First-principles data

2H-SiC, uniaxially strained by +2.4% along [11̄00]; GGA-PBEsol; softest optical mode frequency at q = 0 (negative if unstable): 251.5 cm-1; average electronic part of the relative permittivity: 7.207 [experiment: unstrained SiC (P63mc): electronic permittivity = 6.51 (in the basal plane, long-wavelength limit of Cauchy fit to measured indices)]
NbSe₂, sheet, +2.4% in-plane biaxial strain; MACE-MPA-0 (machine-learned potential); softest optical mode frequency at q = 0 (negative if unstable): 108.3 cm-1
K₂IBr in P4/mmm, no. 123; r²SCAN; softest optical mode frequency at q = 0 (negative if unstable): 28.02 cm-1
SnSi₃ in P3m1, no. 156, using the GeSi₃ cell parameters; PET-OMAD-S (machine-learned potential); softest optical mode frequency at q = 0 (negative if unstable): 16.16 cm-1
Hf₂Si₃C₅ in P3m1, no. 156; PET-OMAD-S+D3(BJ) (machine-learned potential); softest optical mode frequency at q = 0 (negative if unstable): 24.38 cm-1
tetragonal BaTiO₃ in P4mm, no. 99, uniaxially strained by +1% along [001]; GGA-PBE; softest optical mode frequency at q = 0 (negative if unstable): -106.5 cm-1; average electronic part of the relative permittivity: 5.831; isotropically averaged refractive index n(λ → ∞): 2.415; optical anisotropy Δn (ne − no): -0.217 [experiment: unstrained BaTiO3 (P4mm): electronic permittivity = 5.76 (square of refractive index), refractive index = 2.4 (average); unstrained BaTiO3 (tetragonal, P4mm): size of the birefringence = 0.055 (single crystal, 298 K, negative, n_c - n_a = -0.055)]
TiTa₂Al₉ in Fmmm, no. 69, +1.5% biaxial strain parallel to (001), zero out-of-plane strain; PET-OMat-S (machine-learned potential); softest optical mode frequency at q = 0 (negative if unstable): 78.99 cm-1
HgZnSeTe in R3m, no. 160, uniaxially strained by +1% along [112̄0]; PET-OMAD-S+D3(BJ) (machine-learned potential); softest optical mode frequency at q = 0 (negative if unstable): 24.76 cm-1
IrNiSi in F4̄3m, no. 216; DFT-LDA; softest optical mode frequency at q = 0 (negative if unstable): 199.9 cm-1
Ge5Si in P-3m1, -2% biaxial strain in the (0001) plane; GFN1-xTB (tight binding); softest optical mode frequency at q = 0 (negative if unstable): 27.85 cm-1
Sc2InAl3Cd3O12 in Cm; SevenNet-0 (machine-learned potential); softest optical mode frequency at q = 0 (negative if unstable): 74.12 cm-1
Li6O2ClBr in P4/mmm, +2.4% uniaxial strain along [001]; PBEsol+D3(BJ); softest optical mode frequency at q = 0 (negative if unstable): 124.1 cm-1
Ti2AgCu in P4mm; EAM (force field) (remark: doubtful: it relaxed to a cell whose proportions differ from the given one's by over 8%); softest optical mode frequency at q = 0 (negative if unstable): 128.6 cm-1
TiSiC₂ in P6₃mc, no. 186; MACE-MPA-0 (machine-learned potential); softest optical mode frequency at q = 0 (negative if unstable): 115.9 cm-1
ZrRuN₂ in R3̄m, no. 166, uniaxially strained by -3% along [112̄0]; GGA-PBEsol; softest optical mode frequency at q = 0 (negative if unstable): 75.89 cm-1
hexagonal close-packed Ru, biaxial ε∥ = +0.5%, (0001) plane; optB88-vdW; softest optical mode frequency at q = 0 (negative if unstable): 185.7 cm-1
SiGe in P6̄m2, no. 187, biaxial ε∥ = +2.4%, (101̄0) plane; CHGNet 0.3.0 (machine-learned potential); softest optical mode frequency at q = 0 (negative if unstable): 43.67 cm-1
WSi₂O₆ in C222, no. 21; GGA-PBEsol; softest optical mode frequency at q = 0 (negative if unstable): 60.34 cm-1
Ag₃In₂CoO₆ in C2/m, no. 12; PET-OMAD-S (machine-learned potential); softest optical mode frequency at q = 0 (negative if unstable): 50.94 cm-1
GaAl3N4 in P3m1, +1.6% uniaxial strain along [0001]; DFT-LDA; softest optical mode frequency at q = 0 (negative if unstable): 130.7 cm-1
trigonal Te; DFT-LDA; softest optical mode frequency at q = 0 (negative if unstable): 79.70 cm-1
Au₃La in Fm3̄m, no. 225; PET-MAD-S 1.6 (machine-learned potential); softest optical mode frequency at q = 0 (negative if unstable): 63.94 cm-1
RuCoNiSi6 in P3m1; PET-OMat-S (machine-learned potential); softest optical mode frequency at q = 0 (negative if unstable): 81.54 cm-1
rutile SnO₂ in P4₂/mnm, no. 136, uniaxially strained by +1.5% along [100]; PW91; softest optical mode frequency at q = 0 (negative if unstable): 114.7 cm-1